{"compound": "SnCoSc2", "space_group": "P4/mmm, no. 123", "method": "r2SCAN", "remark": "doubtful: it relaxed to a cell whose proportions differ from the given one's by over 8%", "lowest q = 0 optical phonon frequency ν_opt (minus sign if imaginary) [1/cm]": 121.2}
{"compound": "Ti6NO", "space_group": "R-3, no. 148", "method": "HSE06", "calculated bandgap [eV]": 0.0}
{"compound": "AgSnZnMnSe4", "space_group": "C2", "system": "spins parallel", "method": "PBEsol", "mean atomic volume [Å^3/atom]": 26}
{"compound": "Ca2Ni3Ga", "space_group": "R-3m", "method": "PBEsol+DMFT", "calculated bandgap [eV]": 0.0}
{"compound": "Ti2Si5C5Sn2", "space_group": "R3m", "method": "r2SCAN", "enthalpy of formation [eV per atom]": 0.4}
{"compound": "MoTa2Ti", "space_group": "Fm-3m, no. 225", "method": "PBEsol", "near-Fermi-level density of states (DOS, window half-width ≈ 0.2 eV) [states/eV per atom]": 1.437, "average electron speed at the Fermi level [10⁵ m/s]": 4.614, "G_VRH [GPa]": 62.46, "Hill-averaged Young's modulus [GPa]": 169.8, "relative total energy (Immm phase taken as zero) [meV atom⁻¹]": 19.85, "Voigt-Reuss-Hill Poisson ratio ν_VRH": 0.359}
{"compound": "CrInFCl2", "space_group": "P4/mmm, no. 123", "system": "120-degree spiral spin configuration", "method": "HSE06", "maximum atom-resolved spin moment [μ_B]": 3.684}
{"compound": "Al3Rh2Ru", "space_group": "P4/mmm, no. 123", "method": "PET-OMat-S (machine-learned potential)", "lowest q = 0 optical phonon frequency ν_opt (minus sign if imaginary) [1/cm]": 114.2}
{"compound": "Ni2CoFe", "space_group": "Pmm2, no. 25", "system": "sheared by +2.25% between the [001] and [100] axes", "method": "PBEsol", "average nearest-neighbor distance [Å]": 2.427, "shortest Co–neighbor distance in the first coordination shell [Å]": 2.419, "maximum first-shell Co–neighbour separation r_max [Å]": 2.497}
{"compound": "Sn3SeTe2", "space_group": "Immm, no. 71", "method": "AM05", "enthalpy of formation [eV per atom]": -0.3}
{"compound": "ZrHf3P4", "space_group": "P3m1, no. 156", "method": "PBEsol", "near-Fermi-level density of states (DOS, window half-width ≈ 0.2 eV) [states/eV per atom]": 0.254}
{"compound": "Sn2Os3Nb2", "space_group": "R3m, no. 160", "method": "SCAN+rVV10", "optical transition energy (median) [eV]": 2.970}
{"compound": "MoNb2TiS8", "space_group": "Imm2, no. 44", "method": "rev-vdW-DF2", "mean atomic volume [Å^3/atom]": 19}
{"compound": "36H-SiC", "space_group": "P3m1", "method": "PET-MAD-S 1.6+D3(BJ) (machine-learned potential)", "mean atomic volume [Å^3/atom]": 10, "experiment": "volume = 10.33 Å³/atom (diffraction)"}
{"compound": "C6H2Cl4", "space_group": "P2_1/c, no. 14", "method": "HSE06+D3(BJ)", "calculated lowest direct bandgap [eV]": 4.618}
{"compound": "Ni2Pt5", "space_group": "I4/mmm, no. 139", "system": "+1.5% uniaxial deformation along [110]", "method": "PBEsol", "mean atomic volume [Å^3/atom]": 14}
{"compound": "Al2Cu2PtIrHf2", "space_group": "P4mm, no. 99", "method": "r2SCAN", "near-Fermi-level density of states (DOS, window half-width ≈ 0.4 eV) [states/eV per atom]": 0.321, "ΔE vs. P-4m2 order [meV atom⁻¹]": 94.25}
{"compound": "ferric telluride (Fe2Te3)", "space_group": "R-3, no. 148", "method": "LDA", "near-Fermi-level density of states (DOS, window half-width ≈ 0.2 eV) [states/eV per atom]": 0.967, "spin polarization near the Fermi level [%]": -9.72, "maximum atom-resolved spin moment [μ_B]": 1.963}
{"compound": "Zr2GeP3", "space_group": "P-4m2, no. 115", "method": "PBEsol", "mean atomic volume [Å^3/atom]": 17}
{"compound": "Cr3Ir", "space_group": "Pm-3n", "system": "at 15 GPa", "method": "r2SCAN", "mean atomic volume [Å^3/atom]": 12, "experiment": "Cr3Ir (Pm-3n) at ambient pressure: volume = 12.85 Å³/atom (diffraction)"}
{"compound": "Ba2LaBiO6", "space_group": "R-3", "method": "DSH", "calculated bandgap [eV]": 4.5, "experiment": "Ba2LaBiO6 (monoclinic double perovskite, C2/m): optical gap = 1.77 eV (powder, diffuse reflectance)"}
{"compound": "AlCuPtRu", "space_group": "F-43m, no. 216", "method": "r2SCAN", "remark": "doubtful", "lowest q = 0 optical phonon frequency ν_opt (minus sign if imaginary) [1/cm]": 129.1}
{"compound": "Al7InAs7P", "space_group": "Cm, no. 8", "system": "at 8 gigapascals", "method": "TASK", "calculated bandgap [eV]": 2.1}
{"compound": "Al6N3As2Sb", "space_group": "Cm, no. 8", "method": "PBEsol", "mean atomic volume [Å^3/atom]": 16}